r2SCAN gives S substituting for O in Rb2IrO2F4 (C2/m) (1 in 8) a calculated largest spacing between adjacent energy levels near the Fermi level of 0.539 eV and a calculated E_gap (HOMO-LUMO) of 0.192 eV.
HSE06 predicts that neutral antisite Sn on the S sublattice (3-fold site) in a sheet of Sn2S3 (30-atom cell) has a calculated largest spacing between adjacent energy levels near the Fermi level of 0.534 eV and a calculated E_gap (HOMO-LUMO) of 0.534 eV.
TPSS predicts that ordered Mg0.5Hg0.25Zn0.25S (I-42m) has a calculated largest spacing between adjacent energy levels near the Fermi level of 1.905 eV and a calculated E_gap (HOMO-LUMO) of 1.905 eV.
BEEF-vdW gives an In atom occupying a Pt lattice site in Li2PtH6 (Fm-3m) (1 in 8) a calculated largest spacing between adjacent energy levels near the Fermi level of 1.230 eV and a calculated E_gap (HOMO-LUMO) of 0.000 eV.
GAM gives an Au atom occupying an Ag lattice site (site 1 of 2) in Ag3PSe4 (Pmn21) (16.7% Au) (remark: doubtful: this method may have relaxed the cell to another structure than the given one) a calculated largest spacing between adjacent energy levels near the Fermi level of 0.384 eV and a calculated E_gap (HOMO-LUMO) of 0.384 eV.
WC predicts that a Sn atom occupying a Mg lattice site in MgC2 (P42/mnm) (1 in 8) has a calculated largest spacing between adjacent energy levels near the Fermi level of 1.359 eV and a calculated E_gap (HOMO-LUMO) of 0.533 eV.
HSE06 gives a Bi atom occupying a Pb lattice site in PbS (P63/mmc) (1 in 18) a calculated largest spacing between adjacent energy levels near the Fermi level of 0.325 eV and a calculated E_gap (HOMO-LUMO) of 0.000 eV. As measured, undoped PbS (Fm-3m) has a band gap of 0.41 eV (direct).
HSE06 gives P substituting for O in alpha-TeO2 (P41212) (6.25% P) a calculated largest spacing between adjacent energy levels near the Fermi level of 1.188 eV, a calculated E_gap (HOMO-LUMO) of 1.118 eV, a M_tot per cell of 1 μB and a maximum spin magnetic moment on a single atom of 0.499 μB. When undoped TeO2 (P43212) is measured, the band gap is 3.69 eV (powder, 295 K, diffuse reflectance).
vdW-DF-cx gives a Sb atom occupying a Bi lattice site in rhombohedral BiAlO3 (R3c) (12.5% Sb) a calculated largest spacing between adjacent energy levels near the Fermi level of 2.826 eV and a calculated E_gap (HOMO-LUMO) of 2.826 eV.
HSE06 gives a Cu atom occupying a Cd lattice site (site 1 of 2) in ordered Mg0.625Cd0.375S (P-4) (1 in 6) a calculated largest spacing between adjacent energy levels near the Fermi level of 2.707 eV, a calculated E_gap (HOMO-LUMO) of 0.000 eV, a M_tot per cell of 1 μB and a maximum spin magnetic moment on a single atom of 0.383 μB.
r2SCAN+rVV10 gives Mn substituting for Ru in NaCa3RuO6 (R-3c) (1 in 4) (remark: not the ground state) a calculated largest spacing between adjacent energy levels near the Fermi level of 1.045 eV and a calculated E_gap (HOMO-LUMO) of 0.000 eV.
HSE06 gives Ti4Pt3NiGe4 (R3m) a calculated largest spacing between adjacent energy levels near the Fermi level of 1.231 eV and a calculated E_gap (HOMO-LUMO) of 1.231 eV.
LDA gives a Ga atom occupying an Al lattice site (site 2 of 2) in Sc3InAl2N6 (Pm) (1 in 8) a calculated largest spacing between adjacent energy levels near the Fermi level of 1.207 eV and a calculated E_gap (HOMO-LUMO) of 1.207 eV.
HSE06 predicts that ordered Ba0.5Sr0.25Ca0.25Te (P2/m) has a calculated largest spacing between adjacent energy levels near the Fermi level of 2.259 eV and a calculated E_gap (HOMO-LUMO) of 2.259 eV.
PBEsol predicts that an ultrathin sheet of ZrS2 has a calculated largest spacing between adjacent energy levels near the Fermi level of 1.038 eV and a calculated E_gap (HOMO-LUMO) of 1.038 eV.
r2SCAN+rVV10 gives BeZnSe2 (P-4m2) a calculated largest spacing between adjacent energy levels near the Fermi level of 3.030 eV and a calculated E_gap (HOMO-LUMO) of 3.030 eV.
BEEF-vdW predicts that a Te atom occupying an As lattice site in Ga6P4AsSb (Pm) (1 in 4) has a calculated largest spacing between adjacent energy levels near the Fermi level of 0.377 eV and a calculated E_gap (HOMO-LUMO) of 0.000 eV.
LAK predicts that a Ti atom occupying a Zr lattice site in HfZr2Se6 (P-31m) (1 in 6) has a calculated largest spacing between adjacent energy levels near the Fermi level of 0.662 eV and a calculated E_gap (HOMO-LUMO) of 0.662 eV.
DD-RSH-CAM gives BaO8Cl2 (Fddd) a calculated largest spacing between adjacent energy levels near the Fermi level of 11.36 eV and a calculated E_gap (HOMO-LUMO) of 11.36 eV.
HSE06 predicts that a Si atom occupying a Ga lattice site (site 3 of 4) in ordered In0.375Ga0.625P (Fmm2) (20% Si) has a calculated largest spacing between adjacent energy levels near the Fermi level of 1.551 eV and a calculated E_gap (HOMO-LUMO) of 0.000 eV.
HSE06 gives wollastonite-type CaGeO3 a calculated largest spacing between adjacent energy levels near the Fermi level of 5.433 eV and a calculated E_gap (HOMO-LUMO) of 5.433 eV.
PBEsol gives Y substituting for La in orthorhombic LaGaO3 (Pnma) (25% Y) a calculated largest spacing between adjacent energy levels near the Fermi level of 3.679 eV and a calculated E_gap (HOMO-LUMO) of 3.679 eV. In experiments on undoped LaGaO3 (orthorhombic perovskite, Pnma), the band gap is 4.4 eV.
HSE06 predicts that a Cr atom occupying a Mn lattice site in KMnCO3F (P-6c2) (1 in 6) (remark: not the ground state) has a calculated largest spacing between adjacent energy levels near the Fermi level of 3.895 eV, a calculated E_gap (HOMO-LUMO) of 3.895 eV, a M_tot per cell of 29 μB and a maximum spin magnetic moment on a single atom of 4.413 μB.
HSE06 predicts that hexagonal ZnTe (P63mc) has a calculated largest spacing between adjacent energy levels near the Fermi level of 2.265 eV and a calculated E_gap (HOMO-LUMO) of 2.265 eV. When ZnTe (P63mc) is measured, the band gap is 2.3 eV (nanostructure, micro-photoluminescence of single nanowires at room temperature).